First-principles data

Task: estimate the DFT (r2SCAN) result for Li2CaY3S6 (C2/m).
Answer: D(E) averaged from about 0.4 eV below to about 0.4 eV above E_F 0.227 states/eV per atom, G_H 40.10 GPa, VRH Young's modulus 98.52 GPa, ν_H 0.228, longitudinal sound velocity v_l (polycrystalline) 5.809 km s⁻¹ and transverse elastic wave velocity in the polycrystal 3.447 km s⁻¹

Q: What does rVV10 give for C2H8FN4O4P (Cc) (-0.8% uniaxial strain along [001])?
A: The computed smallest direct gap is 4.887 eV.

Q: What does TM give for L21 TaCo₂Al?
A: The formation enthalpy is -0.51 eV/atom.

Task: estimate the OFR2 result for Au2 Ga1 Mn1 (Fm3̄m) (same cell size and shape as MnRh₂Ga).
Answer: magnetic moment 0.92 μB per atom

Task: estimate the evGW@r²SCAN result for Ba3 O1 P2 Zn1 (P4/mmm).
Answer: computed band gap 1.67 eV

Q: What does hybrid DFT (HSE06) give for Ge1 Li1 Rh1 Ti1 (F4̄3m)?
A: The computed band gap is 1.91 eV.

Task: estimate the DFT (r2SCAN) result for C4 Hf3 O2 S2 Ti5 (Pm) (remark: doubtful: it includes the strain energy of another functional's geometry).
Answer: formation enthalpy -1.65 eV/atom

Task: estimate the DFT (r2SCAN) result for Cu6 Ga1 Sb1 (Pmm2) (at 15 gigapascals).
Answer: maximum distance from Ga to its first-shell neighbors 2.637 Å and dilatation ΔV/V -8.932 %

In the lab, Co0.75Mn0.25 (alloy, Fm-3m) shows a saturation moment per atom of 0.5 μB (magnetisation).
Q: What does GAM give for Co3 Mn1 (R3̄m)?
A: The magnetic moment is 2.24 μB per atom.

Task: estimate the HSE06+D3(BJ) result for Ti3S2SeTe3 (R3) (remark: doubtful: it includes the strain energy of another functional's geometry).
Answer: formation enthalpy -1.13 eV/atom

Q: What does DFT (r2SCAN) give for Ag1 Ti1 (Pm3̄m) (same cell size and shape as TiRu) (remark: doubtful)?
A: The magnetic moment is 0.57 μB per atom.

Q: What does HSE06+D3 give for (benzene)tricarbonylchromium (P2₁/m) (at 2 gigapascals)?
A: The computed band gap is 4.26 eV.

Task: estimate the hybrid DFT (HSE06) result for In1 Na4 S8 Sc1 Y2 (C2/m).
Answer: computed smallest direct gap 2.214 eV and median photon energy of the optical transitions 6.859 eV

Q: What does DFT (PBEsol) give for CsBi4Te6 (C2/m) (-1% biaxial strain in the (100) plane)?
A: The strain energy per atom is 1.731 meV/atom and the mean in-plane stress σ_∥ (positive = tensile) is -0.755 GPa.

Q: What does DFT (PBEsol) give for Ag3 Co2 Ni1 (P3m1) (under biaxial strain of +2% in the (0001) plane, other dimensions fixed)?
A: The avg. NN distance r_NN is 2.611 Å, the shortest center-to-vertex distance in the Ni coordination polyhedron is 2.391 Å and the maximum distance from Ni to its first-shell neighbors is 2.740 Å.

Task: estimate the hybrid DFT (HSE06) result for Ba4 Ge4 Mg1 Sr3 (Pm).
Answer: atomic volume 34.7 Å^3/atom

Task: estimate the HISS result for CoCu2Ti4 (R-3m) (on the lattice of CoCu2Al4).
Answer: D(E) averaged from about 0.2 eV below to about 0.2 eV above E_F 0.513 states/eV per atom

Task: estimate the DFT (r2SCAN) result for Fe1 Ir1 Ta2 V4 (Pm).
Answer: formation enthalpy -0.24 eV/atom

Q: What does DFT (r2SCAN) give for Ir1 La8 Ru1 Zn6 (Cmmm)?
A: The unit-cell edge length a is 7.375 Å, the lattice constant b is 14.90 Å, the cell length c is 7.374 Å, the ρ is 7.367 g/cm^3, the avg. NN distance r_NN is 3.171 Å and the shortest center-to-vertex distance in the Ru coordination polyhedron is 3.159 Å.

Task: estimate the DFT (PBEsol) result for Al1 In4 P2 Sb3 (C2).
Answer: formation enthalpy -0.15 eV/atom

Task: estimate the DFT (PBEsol) result for Co1 Ge1 Ni3 Pt1 (P3m1) (same cell size and shape as CoNi₃SiGe).
Answer: D(E) averaged from about 0.2 eV below to about 0.2 eV above E_F 1.222 states/eV per atom, near-E_F spin polarization -46.72 % and maximum site-projected spin moment 0.590 Bohr magnetons

Task: estimate the rev-vdW-DF2 result for ordered Ga₀.₅Al₀.₅As (P6₃mc) (remark: doubtful).
Answer: D(E) averaged from about 0.2 eV below to about 0.2 eV above E_F 0.144 states/eV per atom

Task: estimate the MS1 result for In1 Pt2 Zr1 (P4₂/mmc) (remark: doubtful: it includes the strain energy of another functional's geometry).
Answer: formation enthalpy -0.76 eV/atom

Q: What does TPSS give for L12 TiPd3 (Pm-3m) (+2.4% biaxial strain in the (111) plane, other dimensions held) (remark: doubtful: the average over energy may be far from the value at the Fermi level itself, and can even change the other way)?
A: The D(E) averaged from about 0.2 eV below to about 0.2 eV above E_F is 0.648 states/eV per atom and the average Fermi velocity is 1.931 10⁵ m/s.